Computed values

[an index that was given by hand] chalcopyrite zinc germanium phosphide, gap: HSE06, wavelength: 193, period: 100, width: 30, height: 150 (remark: with an index that was given by hand): 193 nm extinction ratio as a wire-grid polarizer = 27.4 dB, TM transmittance of the wire-grid polarizer at 193 nm = 43 %, real part of the film's complex refractive index at 193 nm = 2.83, optical constant k of the film at 193 nm = 3.53
[hybrid DFT (HSE06)] Na2BaGeTe4 (I-42m): electronic contribution to the dielectric constant = 6.51, lowest zone-center optical phonon frequency = 38 cm-1, highest optical phonon frequency for q → 0 including the nonanalytic term = 234 cm-1
[DFT (r2SCAN)] CaHgO2 (R-3m): magnetic moment per atom = 0.00 μ_B/atom
[r2SCAN+rVV10] ordered ZnSe0.25S0.75 (Pmn2_1): magnetic moment per atom = 0.00 μ_B/atom
[DFT (r2SCAN)] Y3Au7Si4 (Immm): intermediate-to-maximum principal plasma frequency ratio = 0.69, fraction of incident solar radiation absorbed by a flat surface = 42 %, luminous transmittance in daylight (10 nm film) = 20 %, plasmonic figure of merit −ε′/ε″ at 633 nm = 0.04, optical reflectivity at a wavelength of 633 nm = 58 %, reflectivity difference ΔR between polarisations at λ = 633 nm = 13 points
[r2SCAN+rVV10] AgCdGaTe3 (C222_1): computed bandgap energy = 0.84 eV
[DFT (r2SCAN)] Ca2AuTaO6 (P21/m): theoretical density = 7.03 g/cm3, energy relative to the most stable decomposition products = 66 meV per atom, cohesive energy of the solid = 5.77 eV per atom
[strained cells' stresses (r2SCAN)] Ba3(CO3)Cl4 (Pnma): longitudinal elastic constant supplied to AMSET = 56 GPa
[DFT (r2SCAN)] MoSi2-type TaNi2: modulus of rigidity (G) = 86 GPa, Young modulus = 231 GPa
[DFT (r2SCAN)] Hf3AlC2 MAX phase (P63/mmc): electron-phonon resistivity at 300 K = 20.3 μΩ-cm
[DFT (r2SCAN)] Ti2ON (P4/mmm), (001) surface: surface energy per unit area = 1.28 J/m2
[DFT (r2SCAN)] CsK2Ho(PO4)2 (P-3m1) (remark: without LO-TO splitting): highest-frequency Γ mode without LO–TO splitting = 1163 cm-1
[DFT (r2SCAN)] AlAsO4 (P3121): theoretical density = 3.34 g/cm3, energy relative to the most stable decomposition products = -91 meV per atom, cohesive energy of the solid = 5.15 eV per atom; vs experimental value: density 3.25 g/cm³
[DFT (r2SCAN)] RbCu2TaSe4 (Ama2): magnetic moment per atom = 0.00 μ_B/atom
[DFT (r2SCAN)] thortveitite-type In2Ge2O7 (C2/m): volume per atom = 13.0 Å³/atom; vs experimental value: volume 12.54 Å³/atom (diffraction)
[r2SCAN+rVV10] AgGaTeS (Cc): theoretical density = 5.53 g/cm3, energy relative to the most stable decomposition products = 27 meV per atom, cohesive energy of the solid = 3.38 eV per atom
[r2SCAN+rVV10] HgSnS (Cmme): intermediate-to-maximum principal plasma frequency ratio = 0.75, fraction of incident solar radiation absorbed by a flat surface = 52 %, luminous transmittance in daylight (200 nm film) = 0.00 %, plasmonic figure of merit −ε′/ε″ at 555 nm = 0.00, optical reflectivity at a wavelength of 555 nm = 48 %, reflectivity difference ΔR between polarisations at λ = 555 nm = 17 points
[r2SCAN+rVV10] Rb2HgAsI6 (Fm-3m): magnetic moment per atom = 0.00 μ_B/atom
[r2SCAN+rVV10] GdScO3 (Pnma): modulus of rigidity (G) = 90 GPa, Young modulus = 232 GPa
[Kwant, on bands from HSE06 with spin-orbit coupling] ordered CdSn0.5Si0.5N2 (Pmn2_1): forward-bias peak tunneling current = -0.59 log₁₀ of A/cm², zero-bias tunneling resistance = -1.1 log₁₀ of Ω cm², tunnelling current at a reverse bias of 0.3 V = 3.4 log₁₀ of A/cm²
[DFT (r2SCAN)] B2 ScAu, (211) facet: surface energy per unit area = 1.31 J/m2
[r2SCANh] Cu2ZnGeSe2S2 (Pmn2_1): magnetic moment per atom = 0.00 μ_B/atom
[a model fitted to full electron-phonon transport (PBEsol, on bands fitted to HSE06's, with spin-orbit coupling)] magnesium germanium phosphide (I-42d), carriers: holes: optimal orientation-averaged p-type S²σ from a model fitted to full e-ph matrix elements = 11 μW/(cm K²)
[hybrid DFT (HSE06)] Ca3CdO4 (Pmmn): computed Eg^dir = 3.77 eV
[the Boltzmann equation for a metal (on r2SCAN's electron-phonon coupling, with PBEsol's spin-orbit correction)] Sc5GeTe4 (I4/m): electron mean free path λ at 300 K (r2SCAN, with any SOC correction) = 4.8 nm, phonon-limited electrical resistivity at 300 K = 43.13 μΩ-cm, line resistivity at 8 nm linewidth and 300 K (square cross-section, r2SCAN with any spin-orbit coupling correction) = 43.4 μΩ-cm, r2SCAN Drude scattering time τ of electrons at 300 K, including any SOC correction = 10.3 fs, r2SCAN electrical resistivity anisotropy ratio (max/min, including any SOC correction) = 1.60, phonon-limited resistivity at 300 K along the most conductive direction (r2SCAN, with any spin-orbit correction) = 32.40 μΩ-cm
[DFT (r2SCAN)] tetragonal spinel Cu2GeO4: highest magnetic moment on any atom = 0.67 Bohr magnetons, Js = 0.00 T, energy advantage of parallel spin alignment over the best alternative arrangement = -22 meV per magnetic atom; vs experimental value: ordered moment 0.89 μB (for Cu, 2 K, neutron powder diffraction)
[r2SCAN+rVV10] Tl2GeS3 (P-1): theoretical density = 6.06 g/cm3, energy relative to the most stable decomposition products = -7 meV per atom, cohesive energy of the solid = 3.50 eV per atom; vs experimental value: density 5.66 g/cm³ (triclinic, directly measured density)
[r2SCAN+rVV10] CsErTe2 (P6_3/mmc): formation enthalpy = -1.64 eV per atom
[DFT (r2SCAN)] AgGaTeSe (Cc): formation enthalpy = -0.43 eV per atom
[r2SCAN+rVV10] MgCdTeS (R3m): bulk modulus = 47 GPa
[hybrid DFT (HSE06)] Cu4HfTe4 (I-42m): computed Eg^dir = 2.29 eV, computed band-gap energy (incl. SOC) = 1.93 eV
[Ziman's formula (on r2SCAN's electron-phonon coupling, with PBEsol's spin-orbit correction)] Hf4N (Pm-3m): (1/ρ)(dρ/dT) of the phonon-limited resistivity at 300 K in r2SCAN with any SOC correction = 0.358 % per K